DFT results

Q: What does HSE06 hybrid DFT give for gallia (Ga2O3) in P61?
A: The calculated least direct gap is 4.58 eV and the calculated band gap with spin-orbit coupling is 4.52 eV.
In experiments on Ga2O3 (monoclinic, C2/m), the band gap is 4.9 eV. In experiments on Ga2O3 (β, monoclinic, C2/m), the smallest direct gap is 4.76 eV.

Q: What does r2SCAN+rVV10 give for 4H-carborundum(11-20) surface in P63mc?
A: The semilocal electron affinity is 3.54 eV and the semilocal ionisation energy is 6.11 eV.
Measurements on SiC (4H, P63mc) find an electron affinity of 3.55 eV. Measurements on SiC (cubic, F-43m) find an ionisation energy of 7 eV (photoemission threshold).

Q: What does r2SCAN+rVV10 give for Bi2MnSe4 in C2/m?
A: The bulk modulus is 37 GPa.

Q: What does r2SCAN meta-GGA give for Tl4Sn3O12 in P-1?
A: The density is 9.15 g/cm³, the energy above competing phases is 51 meV/atom and the cohesive energy is 3.99 eV/atom.

Q: What does r2SCAN+U give for FeAlO3 in C2/m?
A: The bulk modulus is 183 GPa.

Q: What does HSE06 hybrid DFT give for germanium monoarsenide (GeAs) in P63/m?
A: The calculated least direct gap is 1.91 eV.
Measurements on GeAs (monoclinic layered, C2/m) find a band gap of 0.8 eV (single crystal, 77 K, scanning tunnelling spectroscopy).

Q: What does r2SCAN meta-GGA give for HfTiWGa4(001) surface in I-4m2?
A: The surface energy is 1.89 J/m².

Task: estimate the r2SCAN+rVV10 result for ordered In1.5Ga0.5Se2S in I41/amd.
Answer: shear modulus 20 GPa and Young's modulus 52 GPa

Task: estimate the RPBE result for Bi4As3Se(100) surface in Pm.
Answer: surface energy 0.07 J/m²

Q: What does r2SCAN+rVV10 give for CsRbGdLuO4(111) surface in P2/m?
A: The surface energy is 0.63 J/m².

Q: What does r2SCAN meta-GGA give for Hg4Hf5N4 in R-3m?
A: The volume is 15.7 Å³ per atom.

Task: estimate the r2SCAN meta-GGA result for Ba2LuSi2O2S4F3 in P4/mmm.
Answer: calculated band gap 3.37 eV